DFT results

[r²SCAN+DMFT at 600 K with a fixed double counting, paramagnetic] Ta2Mn4Al3C3 (Cmcm, #63), double counting: fixed, bands: r2scan, kelvin: 600: paramagnetic DMFT band gap = 0.0 eV, largest long-time local moment (z component, paramagnetic DMFT) = 0.52 μ_B, largest single-axis instantaneous local moment from dynamical mean-field theory = 1.99 μ_B
[PBEsol+DMFT at 600 K with a fixed double counting, paramagnetic] CoRhBi3 (Cmmm, #65), double counting: fixed, kelvin: 600: paramagnetic DMFT band gap = 0.0 eV, effective mass enhancement from dynamical mean-field theory = 2.80, electronic specific heat coefficient γ per formula unit from dynamical mean-field theory = 48.4 mJ/(mol K²), largest long-time local moment (z component, paramagnetic DMFT) = 1.31 μ_B, largest single-axis instantaneous local moment from dynamical mean-field theory = 1.76 μ_B
[r²SCAN+DMFT at 600 K with J = 0.3 eV and a fixed double counting, paramagnetic] Nb4Fe5Sb4 (P-43m, #215), j: 0.3, double counting: fixed, bands: r2scan, kelvin: 600: paramagnetic DMFT band gap = 0.0 eV, largest long-time local moment (z component, paramagnetic DMFT) = 1.40 μ_B, largest single-axis instantaneous local moment from dynamical mean-field theory = 1.87 μ_B
[PBEsol+DMFT at 600 K with a fixed double counting, paramagnetic] Nb4MnC2 (Cmcm), double counting: fixed, bands: pbesol, kelvin: 600: paramagnetic DMFT band gap = 0.0 eV, effective mass enhancement from dynamical mean-field theory = 1.43, electronic specific heat coefficient γ per formula unit from dynamical mean-field theory = 13.8 mJ/(mol K²), largest long-time local moment (z component, paramagnetic DMFT) = 0.71 μ_B, largest single-axis instantaneous local moment from dynamical mean-field theory = 2.18 μ_B
[PBEsol+DMFT at 600 K, paramagnetic] CuZn3Ti4N8 (P1, #1), double counting: following, bands: pbesol, kelvin: 600: paramagnetic DMFT band gap = 0.0 eV, effective mass enhancement from dynamical mean-field theory = 1.00, electronic specific heat coefficient γ per formula unit from dynamical mean-field theory = 10.3 mJ/(mol K²), largest long-time local moment (z component, paramagnetic DMFT) = 0.03 μ_B, largest single-axis instantaneous local moment from dynamical mean-field theory = 0.41 μ_B
[r²SCAN+DMFT at 600 K with a fixed double counting, paramagnetic] TiCrAs (P-62m, #189), double counting: fixed, bands: r2scan, kelvin: 600: paramagnetic DMFT band gap = 0.0 eV, long-time local moment from DMFT = 1.09 μ_B, instantaneous local moment from dynamical mean-field theory = 2.3 μ_B
[PBEsol+DMFT at 600 K with a fixed double counting, paramagnetic] NiAlSi2P4 (I-42m, #121), double counting: fixed, bands: pbesol, kelvin: 600: paramagnetic DMFT band gap = 0.0 eV, effective mass enhancement from dynamical mean-field theory = 1.43, electronic specific heat coefficient γ per formula unit from dynamical mean-field theory = 12.8 mJ/(mol K²), largest long-time local moment (z component, paramagnetic DMFT) = 0.24 μ_B, largest single-axis instantaneous local moment from dynamical mean-field theory = 0.99 μ_B
[r²SCAN+DMFT at 600 K with a fixed double counting, paramagnetic] Zr2MoMn2Fe (Cmcm), double counting: fixed, bands: r2scan, kelvin: 600: paramagnetic DMFT band gap = 0.0 eV, largest long-time local moment (z component, paramagnetic DMFT) = 1.24 μ_B, largest single-axis instantaneous local moment from dynamical mean-field theory = 2.40 μ_B
[r²SCAN+DMFT at 600 K with a fixed double counting, paramagnetic] Cr3Si-type V3Pt, double counting: fixed, bands: r2scan, kelvin: 600: paramagnetic DMFT band gap = 0.0 eV, effective mass enhancement from dynamical mean-field theory = 1.30, electronic specific heat coefficient γ per formula unit from dynamical mean-field theory = 18.9 mJ/(mol K²), largest long-time local moment (z component, paramagnetic DMFT) = 0.20 μ_B, largest single-axis instantaneous local moment from dynamical mean-field theory = 1.85 μ_B [experiment: V3Pt (Pm-3n): band gap = 0 eV (a metal, no gap)]
[PBEsol+DMFT at 600 K with a fixed double counting, paramagnetic] Ni2Pd6H (Fm-3m, #225), double counting: fixed, bands: pbesol, kelvin: 600: paramagnetic DMFT band gap = 0.0 eV, effective mass enhancement from dynamical mean-field theory = 1.69, electronic specific heat coefficient γ per formula unit from dynamical mean-field theory = 57.8 mJ/(mol K²), largest long-time local moment (z component, paramagnetic DMFT) = 0.75 μ_B, largest single-axis instantaneous local moment from dynamical mean-field theory = 1.08 μ_B
[r²SCAN+DMFT at 600 K with a fixed double counting, paramagnetic] NaY4Co5C5 (P42/m, #84), double counting: fixed, bands: r2scan, kelvin: 600: paramagnetic DMFT band gap = 0.0 eV, largest long-time local moment (z component, paramagnetic DMFT) = 0.70 μ_B, largest single-axis instantaneous local moment from dynamical mean-field theory = 1.51 μ_B
[r²SCAN+DMFT at 600 K with a fixed double counting, paramagnetic] Pd2MnGa (I4/mmm, #139), double counting: fixed, kelvin: 600: paramagnetic DMFT band gap = 0.0 eV, largest long-time local moment (z component, paramagnetic DMFT) = 3.88 μ_B, largest single-axis instantaneous local moment from dynamical mean-field theory = 3.98 μ_B
[r²SCAN+DMFT at 600 K with a fixed double counting, paramagnetic] NbMo2Mn2C (P41212, #92), double counting: fixed, bands: r2scan, kelvin: 600: paramagnetic DMFT band gap = 0.0 eV, long-time local moment from DMFT = 1.84 μ_B, instantaneous local moment from dynamical mean-field theory = 2.73 μ_B
[r²SCAN+DMFT at 600 K with a fixed double counting, paramagnetic] Nb12CrGa5C6 (P-62m, #189), double counting: fixed, bands: r2scan, kelvin: 600: paramagnetic DMFT band gap = 0.0 eV, instantaneous local moment from dynamical mean-field theory = 2.72 μ_B
[r²SCAN+DMFT at 600 K with a fixed double counting, paramagnetic] HfNbC (Pmn21, #31): paramagnetic DMFT band gap = 0.0 eV, effective mass enhancement from dynamical mean-field theory = 1.05, electronic specific heat coefficient γ per formula unit from dynamical mean-field theory = 2.6 mJ/(mol K²), largest single-axis instantaneous local moment from dynamical mean-field theory = 1.69 μ_B, largest long-time local moment (z component, paramagnetic DMFT) = 0.07 μ_B
[r²SCAN+DMFT at 600 K with a fixed double counting, paramagnetic] Co3Ni6Pd2H5 (P-3m1, #164), double counting: fixed, bands: r2scan, kelvin: 600: paramagnetic DMFT band gap = 0.0 eV, largest long-time local moment (z component, paramagnetic DMFT) = 1.40 μ_B, largest single-axis instantaneous local moment from dynamical mean-field theory = 1.82 μ_B
[r²SCAN+DMFT at 600 K with a fixed double counting, paramagnetic] Pd6Tl2H (P4/mmm): paramagnetic DMFT band gap = 0.0 eV, effective mass enhancement from dynamical mean-field theory = 1.03, electronic specific heat coefficient γ per formula unit from dynamical mean-field theory = 5.3 mJ/(mol K²), largest single-axis instantaneous local moment from dynamical mean-field theory = 0.66 μ_B, largest long-time local moment (z component, paramagnetic DMFT) = 0.02 μ_B
[PBEsol+DMFT at 600 K with a fixed double counting, paramagnetic] FeNiIr2 (I-4m2), double counting: fixed, bands: pbesol, kelvin: 600: paramagnetic DMFT band gap = 0.0 eV, effective mass enhancement from dynamical mean-field theory = 2.68, electronic specific heat coefficient γ per formula unit from dynamical mean-field theory = 42.0 mJ/(mol K²), largest long-time local moment (z component, paramagnetic DMFT) = 1.79 μ_B, largest single-axis instantaneous local moment from dynamical mean-field theory = 2.38 μ_B
[r²SCAN+DMFT at 600 K with a fixed double counting, paramagnetic] ZrCoPdIn (F-43m, #216), double counting: fixed, bands: r2scan, kelvin: 600: paramagnetic DMFT band gap = 0.0 eV
[r²SCAN+DMFT at 600 K with a fixed double counting, paramagnetic] Ti2VRu6SnGe2 (I4/mmm, #139), double counting: fixed, bands: r2scan, kelvin: 600: paramagnetic DMFT band gap = 0.0 eV, largest long-time local moment (z component, paramagnetic DMFT) = 1.05 μ_B, largest single-axis instantaneous local moment from dynamical mean-field theory = 1.97 μ_B
[PBEsol+DMFT at 600 K with a fixed double counting, paramagnetic] Ti6Mn6Fe3Ga2Si (C2/m, #12), double counting: fixed, bands: pbesol, kelvin: 600: paramagnetic DMFT band gap = 0.0 eV, effective mass enhancement from dynamical mean-field theory = 2.55, electronic specific heat coefficient γ per formula unit from dynamical mean-field theory = 209.4 mJ/(mol K²), largest long-time local moment (z component, paramagnetic DMFT) = 1.49 μ_B, largest single-axis instantaneous local moment from dynamical mean-field theory = 2.51 μ_B
[PBEsol+DMFT at 600 K with a fixed double counting, paramagnetic] V3Mn2C2 (I4/mmm, #139), double counting: fixed, bands: pbesol, kelvin: 600: paramagnetic DMFT band gap = 0.0 eV, effective mass enhancement from dynamical mean-field theory = 1.80, electronic specific heat coefficient γ per formula unit from dynamical mean-field theory = 37.9 mJ/(mol K²), largest long-time local moment (z component, paramagnetic DMFT) = 0.90 μ_B, largest single-axis instantaneous local moment from dynamical mean-field theory = 2.20 μ_B
[PBEsol+DMFT at 600 K with a fixed double counting, paramagnetic] Cr3Zn2N (P4132, #213), double counting: fixed, bands: pbesol, kelvin: 600: paramagnetic DMFT band gap = 0.0 eV, effective mass enhancement from dynamical mean-field theory = 1.92, electronic specific heat coefficient γ per formula unit from dynamical mean-field theory = 24.5 mJ/(mol K²), largest long-time local moment (z component, paramagnetic DMFT) = 0.90 μ_B, largest single-axis instantaneous local moment from dynamical mean-field theory = 2.20 μ_B
[r²SCAN+DMFT at 600 K with a fixed double counting, paramagnetic] Li2NiMo3N6 (P6322, #182), double counting: fixed, bands: r2scan, kelvin: 600: paramagnetic DMFT band gap = 0.0 eV, largest long-time local moment (z component, paramagnetic DMFT) = 0.74 μ_B, largest single-axis instantaneous local moment from dynamical mean-field theory = 1.67 μ_B